## trigonal GeSi$_{3}$C$_{3}$Sn in P3m1, at 6 GPa
SCAN results
density of states within about 0.2 eV of the Fermi level: 0.219 states/eV per atom

## NiSb in P63/mmc, started as wurtzite
TPSS results
density of states within about 0.2 eV of the Fermi level: 0.702 states/eV per atom
energy relative to the P63/mmc structure: 394.1 meV/atom

## Fe6GeSi in P4/mmm, +1% biaxial strain in the (001) plane
DFT-r2SCAN results
density of states within about 0.2 eV of the Fermi level: 0.447 states/eV per atom
spin polarisation near the Fermi level: 1.63 %
largest spin moment on one atom: 2.684 μB

## SnWO5 in Pm, at 5 GPa
DFT-PBE results
remark: doubtful
calculated band gap: 0.63 eV

## rhombohedral KNbO$_{3}$ in R3m
BLYP results
calculated band gap: 2.42 eV

## Ta2Nb3P5 in R-3m
DFT-PBE results
density of states within about 0.2 eV of the Fermi level: 0.688 states/eV per atom

## cubic perovskite CsPbBr$_{3}$, +1.6% uniaxial strain along [111]
MACE-MPA-0 (machine-learned potential) results
volume: 43.6 Å³ per atom
expt.: unstrained CsPbBr3 (Pm-3m): volume = 40.45 Å³/atom (diffraction)

## CoCu3 in Cmmm, +3% biaxial strain in the (001) plane, other dimensions held
DFT-PBE results
calculated band gap: 0.00 eV

## hexagonal ordered Hf$_{0.5}$Zr$_{0.5}$N in P$\bar{6}$m2, on the lattice of HfTiN2
optB88-vdW results
density of states within about 0.2 eV of the Fermi level: 0.247 states/eV per atom
mean Fermi velocity: 6.535 10⁵ m/s

## monoclinic Cs$_{4}$PbSnSe$_{6}$ in Cm, +3% biaxial strain in the (001) plane
PET-OMat-S (machine-learned potential) results
energy relative to the unstrained cell: 3.911 meV/atom
mean in-plane stress, positive in tension: 0.457 GPa

## cubic IrSi in P2$_{1}$3
DFT-PBE results
remark: without LO-TO splitting
highest zone-center phonon frequency: 342 cm⁻¹

## hexagonal CuCaP in P$\bar{6}$2m
DFT-PBEsol results
bulk modulus: 85 GPa